| crystal | symmetry | system | functional | result | experiment |
|---|---|---|---|---|---|
| Zr3CN2 | P-6m2 | - | DFT (LDA) | DOS within ~0.4 eV of E_F 0.264 states/eV per atom | - |
| WVS4 | P-3m1 | - | DFT (LDA) | DOS within ~0.4 eV of E_F 0.389 states/eV per atom; spin polarization near the Fermi level -2.51 %; max. atomic spin moment m_s 0.306 μ_B | - |
| A15 Mo3Al | - | Pd at the Al position, substituted fraction x = 1/8 | DFT-HSE06 | DOS within ~0.4 eV of E_F 0.356 states/eV per atom | - |
| A15 W3Si | Pm-3n | Al at the Si position, substituted fraction x = 1/8 | HSE12s | DOS within ~0.4 eV of E_F 0.358 states/eV per atom | - |
| Y4SiSbTe2 | P2/m | - | DFT-HSE06 | DOS within ~0.4 eV of E_F 0.256 states/eV per atom | - |
| ZrVCu2Ge4 | P4mm | - | DFT (LDA) | DOS within ~0.4 eV of E_F 0.361 states/eV per atom | - |
| Pt4GaSi | P4/mmm | - | r2SCAN+SOC | DOS within ~0.4 eV of E_F 0.189 states/eV per atom | - |
| TiMoAl4 | I-4m2 | neutral Mo vacancy, 48-atom cell | DFT (LDA) | DOS within ~0.4 eV of E_F 0.580 states/eV per atom | - |
| Ag10FeCu5 | Cm | dopants close together | DFT-r2SCAN | DOS within ~0.4 eV of E_F 0.339 states/eV per atom; spin polarization near the Fermi level -19.67 %; net spin magnetization integrated over the cell 6.092 μ_B; max. atomic spin moment m_s 3.075 μ_B | - |
| CuAl2-type iron hemiboride | - | - | DFT (LDA) | DOS within ~0.4 eV of E_F 0.926 states/eV per atom; spin polarization near the Fermi level -3.61 %; max. atomic spin moment m_s 1.636 μ_B | ordered moment = 1.9 μB (tetragonal CuAl2-type, for Fe) |
| beta-diuranium trinitride | - | Hf at the U position, substituted fraction x = 1/12 | DFT-r2SCAN | DOS within ~0.4 eV of E_F 0.573 states/eV per atom; spin polarization near the Fermi level 89.91 %; net spin magnetization integrated over the cell 16 μ_B; max. atomic spin moment m_s 1.595 μ_B | - |
| ScTi4Rh5 | P4/mmm | - | DFT-r2SCAN | DOS within ~0.4 eV of E_F 1.015 states/eV per atom | - |
| Pt2BiSb | P-6m2 | - | DFT-HSE06 | DOS within ~0.4 eV of E_F 0.429 states/eV per atom | - |
| K3Ta2PbO9 | P-3m1 | neutral O vacancy (next to 2 Ta), 30-atom cell | DFT-PBEsol | DOS within ~0.4 eV of E_F 0.001 states/eV per atom | - |
| shandite-type Ni3In2Se2 | - | S at the Se position, substituted fraction x = 1/8 | vdW-DF-C09 | DOS within ~0.4 eV of E_F 0.525 states/eV per atom | - |
| Nb5SiAs2 | C2/c | neutral As antisite on the Si site, 32 atoms per supercell | DFT-HSE06 | DOS within ~0.4 eV of E_F 0.434 states/eV per atom | - |
| InGa2N2As | Imm2 | neutral Ga monovacancy (next to 4 N), 30 atoms per supercell | DFT-HSE06 | DOS within ~0.4 eV of E_F 0.104 states/eV per atom | - |
| ordered Hf0.5Zr0.5SeTe | P3m1 | In at the Zr position (site 1 of 2), substituted fraction x = 1/6 | vdW-DF3-opt2 | DOS within ~0.4 eV of E_F 0.261 states/eV per atom | - |
| Y3Sc2Sb3 | P6_3/mcm | - | DFT (LDA) | DOS within ~0.4 eV of E_F 0.859 states/eV per atom | - |
| B2 osmium monosilicide | - | - | DFT (LDA) | DOS within ~0.4 eV of E_F 0.163 states/eV per atom | - |
| AuCu3Sn2Bi2 | P3m1 | neutral Au-on-Cu antisite (next to 1 Au, 1 Cu and 6 Sn), 32-atom cell | DFT-HSE06 | DOS within ~0.4 eV of E_F 0.362 states/eV per atom | - |
| SnGe5 | C2221 | Ga substituting for Ge (site 2 of 4), 1 in 20 | DFT-HSE06 | DOS within ~0.4 eV of E_F 0.138 states/eV per atom | - |
| Nb4GaC3 | P6_3/mmc | - | LDA+SOC | DOS within ~0.4 eV of E_F 0.302 states/eV per atom | - |
| Cu2InBi2Se2O4 | I4/mmm | Sn at the Bi position, substituted fraction x = 1/8 | DFT-r2SCAN | DOS within ~0.4 eV of E_F 0.238 states/eV per atom | - |